| Crystal | Symmetry | Case | Theory | Remark | Result | measured |
|---|---|---|---|---|---|---|
| MgZn2O3 | P3m1 | at 6 GPa | HSE06@PBE | - | calculated smallest direct gap 3.072 eV | MgZn2O3 (alloy, P63mc): band gap = 3.99 eV (film, optical transmission) |
| CdTiSb₂ | P3m1 | - | DFT-PBE | doubtful | DOS near EF (about ±0.2 eV) 0.400 states/eV per atom | - |
| Cu2Nb4O11 | C2/m | - | PBE0 | - | calculated bandgap energy 2.39 eV | - |
| In₄TeSeS₂ | - | nanosheet, in-plane uniaxial ε = -2%, ⊥ shortest lattice translation | HSE06@PBE | - | calculated smallest direct gap 2.210 eV | - |
| RuCo₄Si₁₀ | Immm | - | DFT (LDA) | - | DOS near EF (about ±0.4 eV) 0.427 states/eV per atom | - |
| CsTlP2S6 | Imm2 | -1.2% biaxial strain in the (100) plane | DFT-PBEsol | - | strain energy 0.932 meV atom⁻¹; mean in-plane stress (negative in compression) -0.404 GPa | - |
| GdYP₂ | R3̄m | - | DFT-PBEsol | - | DOS near EF (about ±0.2 eV) 0.110 states/eV per atom; spin polarization near the Fermi level 21.78 %; maximum spin magnetic moment on a single atom 6.960 μ_B | - |
| TlCrO3 | Pnma | - | PBE+U | - | magnetic moment per atom 0.00 μB/atom | - |
| W2Ta2S5Se3 | P3m1 | - | rev-vdW-DF2 | - | DOS near EF (about ±0.4 eV) 0.352 states/eV per atom | - |
| Sn3C | P3m1 | - | TPSS | - | calculated bandgap energy 0.00 eV | - |
| CdCu | Amm2 | - | DFT-PBEsol | doubtful | nearest-neighbor distance averaged over all atoms 2.665 Å; unit-cell parameter a 2.813 Å; cell length b 2.850 Å; mean distance between the cadmium site and the 10 closest atoms 2.763 Å | - |
| ScTe | P6₃/mmc | -1.5% [112̄0] uniaxial strain | PET-OMAD-S (machine-learned potential) | - | cell volume per atom 24.2 Å^3/atom | unstrained ScTe (P63/mmc): volume = 24.71 Å³/atom (293 K, diffraction) |
| BaCaTi₂O₆ | P4/mmm | (001)-plane biaxial strain: +1.5%, cell clamped out of plane | DFT-PBE | - | conduction-band effective mass 0.57 mₑ | - |
| wurtzite GaSb | - | (101̄0)-plane biaxial strain: -3%, cell clamped out of plane | DFT-PBEsol | - | strain energy 22.40 meV atom⁻¹; mean in-plane stress (negative in compression) -4.391 GPa | - |
| CoNiTe₂ | P3̄m1 | -1% [0001] uniaxial strain | DFT-PBE | doubtful | minimum distance from Co to its nearest neighbors 2.618 Å; longest Co–neighbour distance in the first coordination sphere 2.619 Å | - |
| TlBiS₂ | R3̄m | under biaxial strain of +0.75% in the (0001) plane | WC | - | cell volume per atom 26.2 Å^3/atom | unstrained TlBiS2 (R-3m): volume = 26.59 Å³/atom (295 K, diffraction) |